antiperovskite La3InO [Pm-3m], +1.5% uniaxial strain along [110] by SevenNet-l3i5 (machine-learned potential) -> cell volume per atom 26.9 A^3/atom
K2ScTlI6 [R3, No. 146] by DFT (r2SCAN) -> cell volume per atom 45.3 A^3/atom
KOsF6 (potassium hexafluoroosmate(V)) [R-3m, No. 166] by DFT (PBEsol) -> cell volume per atom 15.7 A^3/atom [observed: KOsF6 (R-3): volume = 15.14 Å³/atom (diffraction)]
TaMoIrPt [Pmmm] by DFT (PBEsol) -> cell volume per atom 15.2 A^3/atom
Li6YLuSb4 [C2/m, No. 12] by PET-OMAD-S (machine-learned potential) -> cell volume per atom 20.4 A^3/atom
In2Ga2PSbAs2 [Pm, No. 6] by AM05 -> cell volume per atom 26.3 A^3/atom
SbTe [I4/mmm, No. 139] by HSEsol -> cell volume per atom 30.3 A^3/atom
YAg2Ga2 [Fmmm, No. 69] by MACE-MPA-0 (machine-learned potential) -> cell volume per atom 20.1 A^3/atom
Nd3SrN [Pm-3m, No. 221] by LDA+U -> cell volume per atom 26.1 A^3/atom
KHS [R3m] by optPBE-vdW -> cell volume per atom 23.4 A^3/atom
Cd2HgBeS4 [R3m, No. 160] by PET-OMat-S (machine-learned potential) -> cell volume per atom 23.3 A^3/atom
SrLaFe [Cmcm, No. 63] by hybrid DFT (HSE06) (remark: doubtful: it relaxed to a cell whose proportions differ from the given one's by over 8%) -> cell volume per atom 36.8 A^3/atom
LiInSSe [I212121, No. 24] by r²SCAN+D3(BJ) -> cell volume per atom 24.0 A^3/atom
ThCr2Si2-type GdIr2Si2, -2% biaxial strain in the (001) plane by DFT (PBEsol) -> cell volume per atom 15.9 A^3/atom
SrPbSSe [R3m, No. 160] by hybrid DFT (HSE06) -> cell volume per atom 28.7 A^3/atom
LaLuY2O6 [Pm], +1% uniaxial strain along [100] by DFT (r2SCAN) -> cell volume per atom 14.1 A^3/atom
AgCuAl2O4 [P-6m2, No. 187], -2.4% biaxial strain in the (0001) plane by MACE-MPA-0 (machine-learned potential) -> cell volume per atom 10.5 A^3/atom
Ga2NSb [Pmc21, No. 26], at 2 GPa by DFT-LDA -> cell volume per atom 17.9 A^3/atom
CNH6F [R3m, No. 160] by rVV10 -> cell volume per atom 8.3 A^3/atom
Rb4I3BrF4 [Amm2], +1% uniaxial strain along [001] by DFT (PBEsol) -> cell volume per atom 28.9 A^3/atom
β-Ga2O3 [C2/m] by r²SCAN+D4 -> cell volume per atom 10.4 A^3/atom [observed: volume = 10.44 Å³/atom (273 K, diffraction)]
Hf2PbC (hafnium lead carbide) [P63/mmc, No. 194], +1.5% biaxial strain in the (0001) plane by N12 -> cell volume per atom 17.7 A^3/atom
Hf3Te2 [I4/mmm, No. 139], +3% uniaxial strain along [100] by rev-vdW-DF2 -> cell volume per atom 25.6 A^3/atom
Ti3SnC [Pm-3m] by rSCAN -> cell volume per atom 15.1 A^3/atom